Simulation summary

Compound; Symmetry; Case; Theory; Volume per atom [A^3/atom]; lab value
cubic CdRhNiHg; F-43m, cubic; -; GGA-PBEsol; 15; -
tetragonal NiCo2Pt; P4/mmm, tetragonal; -; optB88-vdW; 12; -
tetragonal CuAuSn; I4/mmm, tetragonal; -; GGA-PBEsol; 18; -
tetragonal B2AsN; P-4m2, tetragonal; at 2 GPa; GFN1-xTB (tight binding); 9; -
tetragonal Au3Zn; I4/mmm, tetragonal; -; GGA-PBEsol; 16; Au3Zn (Cmce): volume 16.26 Å³/atom (diffraction)
tetragonal NiPdIn4; P4/mmm, tetragonal; -; PET-OMat-S (machine-learned potential); 21; -
orthorhombic Ag2HgPbS2Se2; Fmm2, orthorhombic; -; r²SCAN; 27; -
monoclinic ordered Mo0.5W0.5Se0.75S1.25; Cm, monoclinic; -; r²SCAN+rVV10+SOC; 19; -